r2SCAN+rVV10 gives α-mercurous molybdate (under uniaxial strain of +2.4% in the [001] direction, other dimensions fixed) a mean NN distance of 1.919 Å, a shortest O nearest-neighbour distance of 1.748 Å and a longest O–X distance (X = first-shell neighbor) of 1.907 Å.
HSE06 hybrid DFT gives monoclinic Bi2GeSnTe5 in No. 8 a calculated energy band gap of 0.00 eV.
In experiments on Ir (Fm-3m), the bulk modulus is 355 GPa. r2SCAN meta-GGA gives fcc Ir in Fm-3m a bulk elastic modulus of 378 GPa.
MACE-MPA-0 (machine-learned potential) gives rhombohedral MoN2W in No. 146 a ΔHf of -0.30 eV/atom.
DFT (PBE) predicts that cubic Ag2MnSn in No. 225 (constrained to the MnRh2Sn lattice) has a mean NN distance of 2.724 Å and a mean distance between the silver site and the 8 closest atoms of 2.724 Å.
DFT (PBEsol) predicts that TiMoCo in Ima2 has a V/N of 13.7 Å3/atom.
r2SCAN meta-GGA gives monoclinic N3Nb2Ta in No. 11 a V/N of 10.7 Å3/atom.
SCC-DFTB (tight binding) predicts that lonsdaleite silicon (+1% axial strain in the [1-100] direction) has a frequency of the lowest Γ-point optical mode (negative values denote imaginary frequencies) of 125.1 1/cm.
DFT-LDA predicts that rhombohedral Mn2O6SnTi in No. 146 has a ΔHf of -2.16 eV/atom.
SevenNet-0 (machine-learned potential) predicts that monoclinic Hg2Pb2SeTe3 in No. 8 (-1.2% axial strain in the [010] direction) has an energy relative to the unstrained structure of 0.295 meV/atom and a stress along the uniaxial loading direction (positive for tension) of -0.223 GPa.
DFT (PBE) predicts that Rb4SeS4 in P-43m has an εs of 17.2.
DFT (PBE) gives cubic Ga4N3P in No. 215 a V/N of 13.8 Å3/atom.
HSE06 hybrid DFT predicts that a two-dimensional structure of Se3TeW2 (+3.2% in-plane biaxial strain) has a calculated Eg (direct) of 1.555 eV.
MACE-MPA-0 (machine-learned potential) gives monoclinic Al3N4Sc in No. 6 a V/N of 11.6 Å3/atom.
SevenNet-l3i5 (machine-learned potential) predicts that rhombohedral GeOs4Si3 in No. 146 has a C44 of 52.08 GPa, a VRH Poisson's ratio of 0.338, a longitudinal sound velocity vl (polycrystalline) of 4.209 km s⁻¹, a polycrystalline transverse sound velocity of 2.082 km s⁻¹ and a Debye temperature (elastic) of 288.9 K.
DFT (PBE) gives tetragonal HfN2V in No. 123 (remark: not the ground state) a near-Fermi-level density of states (DOS, window half-width ≈ 0.2 eV) of 0.699 states/eV per atom, an avg. Fermi velocity vF of 3.637 10⁵ m/s, a spin polarization ratio near the Fermi energy of 49.65 % and a max. atomic spin moment ms of 1.350 μ_B.
DFT-LDA gives CuCdO2 in P3m1 (on the lattice of CuZnO2) a near-Fermi-level density of states (DOS, window half-width ≈ 0.2 eV) of 0.750 states/eV per atom and an avg. Fermi velocity vF of 1.777 10⁵ m/s.
DFT (PBEsol) predicts that orthorhombic AlAsInSb in No. 25 has a bulk elastic modulus of 55 GPa.
DFT (PBEsol) predicts that Hf3VB4 in Pm (remark: doubtful: it includes the strain energy of another functional's geometry) has a ΔHf of -0.75 eV/atom.
As measured, LiCH3O3 (Pna21) has a = 9.989, b = 6.504, c = 4.856 Å (X-ray diffraction, on the paper's own axes). PBE+D3(BJ) gives orthorhombic LiCH3O3 in No. 33 (-1% equibiaxial strain in (001)) a unit-cell parameter a of 9.818 Å, a cell length c of 4.864 Å, a ρ_calc of 1.537 g/cm3, a mean NN distance of 1.207 Å, a shortest H nearest-neighbour distance of 0.990 Å and a longest H–X distance (X = first-shell neighbor) of 1.109 Å.
Measurements on Ce (Fm-3m) find a volume of 34.37 Å³/atom (diffraction). PET-OMat-S (machine-learned potential) gives orthorhombic cerium (Ce) in No. 63 a V/N of 26.2 Å3/atom.
r2SCAN meta-GGA predicts that cubic BF4InTe in No. 216 (remark: doubtful: it includes the strain energy of another functional's geometry) has a ΔHf of -2.10 eV/atom.
PET-MAD-S 1.6 (machine-learned potential) gives hexagonal Ga4Ti5 in No. 193 (-2.4% biaxial strain in (0001), no Poisson relaxation) an energy relative to the unstrained structure of 17.30 meV/atom and a direction-averaged in-plane stress σip (positive for tension) of -7.671 GPa.
HSEsol predicts that a two-dimensional structure of hafnium diselenide (HfSe2) has an electron affinity (EA) of 4.89 eV.